First-principles data

- SnMoS2Se2 (P-6m2, No. 187), (0001) biaxial strain, ε = +2%: LDA (remark: without LO-TO splitting) top optical phonon 350 cm⁻¹
- InGa2P3 (Imm2, No. 44): PBE shear modulus (Hill average) 42.88 GPa, Young's modulus (Hill average) 106.8 GPa, Poisson's ratio (Hill average) 0.245, Vickers hardness (empirical estimate) 6.475 GPa, longitudinal speed of sound in a polycrystal 5.463 km/s
- NiTe (R-3m, No. 166): rev-vdW-DF2 computed band gap 0.00 eV
- LuGa2AlO6 (R3, No. 146): MACE-MPA-0+D3(BJ) (machine-learned potential) bulk modulus 186 GPa
- GaAl2As3 (I-4m2, No. 119), (001) biaxial strain, ε = -2%: GFN1-xTB (tight binding) volume 22.0 Å³ per atom
- InGa4AlN6 (P3m1), -1% uniaxial strain along [0001]: revPBE hole mass (harmonic mean over directions) 0.654 m_e
- LaNiSi (I41md), -3% biaxial strain in the (001) plane, other dimensions held: MACE-MPA-0 (machine-learned potential) energy relative to the unstrained cell 20.74 meV/atom, mean in-plane stress, positive in tension -5.761 GPa
- Li2CrF6 (P4_2/mnm, No. 136), uniaxial ε_[001] = +1%, ε_⊥ = 0: vdW-DF-C09 largest spin moment on one atom 1.837 μB
- Ti3CrMo2N6 (P-6): RPBE net moment 0.05 μB per atom
- AlBNAs (R3m, No. 160), at 0.5 gigapascals: LAK density of states within about 0.2 eV of the Fermi level 0.142 states/eV per atom
- GeIn2S2Te2 (R3m): HSE03 computed band gap 0.00 eV
- Pb2ZrTiO6 (Pmm2, No. 25): rVV10+U elastic Debye temperature 290.1 K
- Fe4Co3Ni (I4/mmm, No. 139), (100) biaxial strain, ε = +1.2%: PBE lattice constant c 11.47 Å, density 8.138 g/cm³, mean distance to the nearest neighbour 2.456 Å, shortest distance from Co to its first shell of neighbours 2.450 Å, longest distance from Co to its first shell of neighbours 2.502 Å, strain normal to the (100) plane -0.931 %
- alpha-quartz SiO2 (P3221), +2% biaxial strain in the (0001) plane, other dimensions held: PBEsol mean distance to the nearest neighbour 1.622 Å, shortest distance from O to its first shell of neighbours 1.622 Å, longest distance from O to its first shell of neighbours 1.624 Å
- ScNbN2I2 (P-6m2, No. 187): r²SCAN density of states within about 0.2 eV of the Fermi level 0.591 states/eV per atom
- L12 Pt3Sn, (110) biaxial strain, ε = -1.5%: PBEsol density 18.38 g/cm³, mean distance to the nearest neighbour 2.790 Å, shortest distance from Sn to its first shell of neighbours 2.790 Å, longest distance from Sn to its first shell of neighbours 2.887 Å, strain normal to the (110) plane 1.919 %
- GaAlAsSb (R3m, No. 160): PBE energy of formation -0.28 eV per atom
- V2MoRu (Fm-3m, No. 225), at 3 gigapascals: SCAN (remark: doubtful) mean Fermi velocity 3.149 10⁵ m/s
- In4SiO8 (C2/m, No. 12): r²SCAN shortest distance from Si to its first shell of neighbours 1.688 Å, longest distance from Si to its first shell of neighbours 1.688 Å
- post-perovskite CaRuO3: r²SCAN energy of formation -2.04 eV per atom
- Ag3VO4 (C2/c): revTPSS hole mass (harmonic mean over directions) 1.126 m_e
- Sr3Hf2ZrO9 (P4/mmm): PBE energy of formation -3.34 eV per atom
- Sn2FeNbO6 (P4/mmm, No. 123): LDA (remark: doubtful: it includes the strain energy of another functional's geometry) energy of formation -1.93 eV per atom
- rock-salt LiCl (Fm-3m), +3% biaxial strain in the (111) plane: PBEsol volume 16.9 Å³ per atom [measured: unstrained LiCl (Fm-3m): volume = 17.00 Å³/atom (diffraction)]
- LaSc2AlO6 (R32, No. 155): PBEsol (remark: doubtful: it includes the strain energy of another functional's geometry) energy of formation -3.23 eV per atom
- PtNiSi2 (Pmn2_1, No. 31), -3% uniaxial strain parallel to [010]: optB88-vdW density of states within about 0.2 eV of the Fermi level 0.294 states/eV per atom
- Cs2O (R-3m, No. 166), (0001) biaxial strain, ε = -2%: PBE (remark: doubtful) mean electronic relative permittivity 4.689
- Pb3SnS4 (P4/mmm, No. 123): PBE0 computed band gap 0.48 eV
- LaBiGa2O6 (P4/mmm): PBE shear modulus (Hill average) 92.11 GPa, Young's modulus (Hill average) 234.6 GPa, elastic constant C11 286.5 GPa, elastic constant C12 115.9 GPa, elastic constant C13 115.1 GPa
- SnSb2Se2Te2, atomically thin sheet: r²SCAN (remark: doubtful) ionization potential 4.64 eV
- Mg4SnSiO8 (P2/m), at 6 GPa: PBE volume 9.8 Å³ per atom
- Sc (R-3m, No. 166), (0001) biaxial strain, ε = +2%: PBEsol lattice constant a 3.321 Å, lattice constant c 22.86 Å, density 3.078 g/cm³, mean distance to the nearest neighbour 3.168 Å, shortest distance from Sc to its first shell of neighbours 3.154 Å, longest distance from Sc to its first shell of neighbours 3.321 Å [measured: unstrained Sc (α, P63/mmc): density = 2.99 g/cm³ (293 K)]